WCr2PtC (tungsten chromium platinum carbide) [P4/mmm, tetragonal], (001) plane strained biaxially by +0.5%; AM05; D(E) averaged from about 0.4 eV below to about 0.4 eV above E_F 0.967 states/eV per atom; largest local spin magnetic moment μ_spin 1.160 μ_B
intermetallic Ag2CuAu9 [C2/m, monoclinic]; PBEsol; D(E) averaged from about 0.4 eV below to about 0.4 eV above E_F 0.273 states/eV per atom
LaGa2 [P6/mmm]; WC; D(E) averaged from about 0.2 eV below to about 0.2 eV above E_F 0.572 states/eV per atom; mean magnitude of the group velocity on the Fermi surface 4.417 10⁵ m/s
WRh3 [I4/mmm]; vdW-DF-cx; ΔE_f -0.2 eV/atom
HfVO4 [I-4m2], on the lattice of HfSnO4; PBEsol+DMFT; maximum PM-phase persistent d-shell moment 0.987 μ_B; maximum instantaneous local moment of a d shell 1.553 μ_B
nickel oxide [I4/m, tetragonal], in the unit cell of ZnO; PBEsol; mean nearest-neighbour distance 1.918 Å; average Ni-site bond length (4 nearest neighbors) 1.979 Å
CaSeF [C2/m]; AM05; ΔE_f -2.6 eV/atom
Ta3MoN2 (tantalum molybdenum nitride) [P3m1, trigonal]; PET-OMAD-S (machine-learned potential); V/N 13 Å³ per atom
Ta3WSeTe7 [R3m]; rev-vdW-DF2; V/N 26 Å³ per atom
intermetallic Ru9Co [P-6m2, hexagonal]; BEEF-vdW; total magnetic moment per atom 0.1 μB per atom
LuSe5 (lutetium selenide) [Cmcm, orthorhombic], under an applied pressure of 4.5 GPa; r2SCAN+D3(BJ); V/N 24 Å³ per atom
intermetallic V7Fe [I4/mmm, tetragonal]; MACE-MPA-0 (machine-learned potential); elastic stiffness c44 55.06 GPa; Voigt-Reuss-Hill Poisson ratio ν_VRH 0.364; speed of sound (longitudinal, polycrystalline) 6.802 km s⁻¹; transverse sound velocity v_t of the polycrystalline aggregate 3.144 km s⁻¹; Debye temperature from elastic constants 449.1 K
LaIrSbO6 [P312, trigonal]; PBEsol; 589 nm reflectivity 18.86 %; index of refraction at 589 nm 2.515; extinction coefficient at 589 nm 0.209; index of refraction at 193 nm 2.277; extinction coefficient at 193 nm 1.563
Ni3In2Te2 (nickel indium telluride) [C2/m, monoclinic]; LDA; D(E) averaged from about 0.2 eV below to about 0.2 eV above E_F 0.483 states/eV per atom
intermetallic CrFe2Pt [I-4m2, tetragonal]; SevenNet-l3i5 (machine-learned potential); lowest zone-center optical phonon frequency (negative if imaginary) -31.01 1/cm
CsKGe2H6 [Pm, monoclinic]; HSE06; ΔE_f -0.1 eV/atom
BaFeNiP2 [F222]; BLYP; D(E) averaged from about 0.4 eV below to about 0.4 eV above E_F 0.629 states/eV per atom; largest local spin magnetic moment μ_spin 1.383 μ_B
Dy2SbO2 [I4/mmm]; PBEsol; V/N 19 Å³ per atom
In2AlPN4 [Pm, monoclinic]; r2SCAN; V/N 14 Å³ per atom
strontium aluminate [P2_1, monoclinic], (100) plane strained biaxially by -1%; HSE06; calculated minimum vertical band gap 6.091 eV [measured: unstrained SrAl2O4 (P21): band gap 6.5 eV]
intermetallic Y2Pt4InGa [P-3m1, trigonal]; r2SCAN; lattice parameter along the a axis 4.449 Å; unit-cell parameter c 9.097 Å; mass density 12.17 g/cm³; mean nearest-neighbour distance 2.757 Å
RuBi2AlO6 (ruthenium bismuth aluminum oxide) [R-3, rhombohedral]; PBEsol; ΔE_f -1.5 eV/atom
titanium carbide [P6_3/mmc, hexagonal], under an applied pressure of 6 GPa; PBEsol; D(E) averaged from about 0.2 eV below to about 0.2 eV above E_F 0.254 states/eV per atom; mean magnitude of the group velocity on the Fermi surface 4.401 10⁵ m/s
intermetallic PtAl4Ga [P4/mmm, tetragonal]; PET-OMat-S (machine-learned potential); ΔE_f -0.5 eV/atom
Sc2Ti2MoAl3 [I-4m2]; r2SCAN; ΔE_f -0.4 eV/atom
Ta2Co3NiSi4 (tantalum cobalt nickel silicide) [C222, orthorhombic]; r2SCAN; V/N 13 Å³ per atom
Sc5BiSiSe3S2 [Cm, monoclinic]; r2SCAN+rVV10; calculated energy band gap 0.0 eV
LiOsBr6 (lithium osmium bromide) [R-3m, rhombohedral], under an applied pressure of 1 GPa; MGGAC; calculated energy band gap 0.0 eV
BaFeSeO6 [P312, trigonal], in the unit cell of BaFeTeO6; rSCAN; largest local spin magnetic moment μ_spin 1.878 μ_B
Hg4SnS5 (mercury tin sulfide) [R-3m, rhombohedral]; r2SCAN; D(E) averaged from about 0.2 eV below to about 0.2 eV above E_F 0.225 states/eV per atom
intermetallic Ru5Ga3 [Cmmm, orthorhombic]; PBEsol; D(E) averaged from about 0.2 eV below to about 0.2 eV above E_F 0.755 states/eV per atom; spin polarisation in the vicinity of the Fermi level -9.71 %; largest local spin magnetic moment μ_spin 1.284 μ_B
Hf3ZrO8 (hafnium zirconium oxide) [P-4m2, tetragonal]; PBEsol (remark: doubtful); harmonic mean of the directional hole effective masses 1.258 mₑ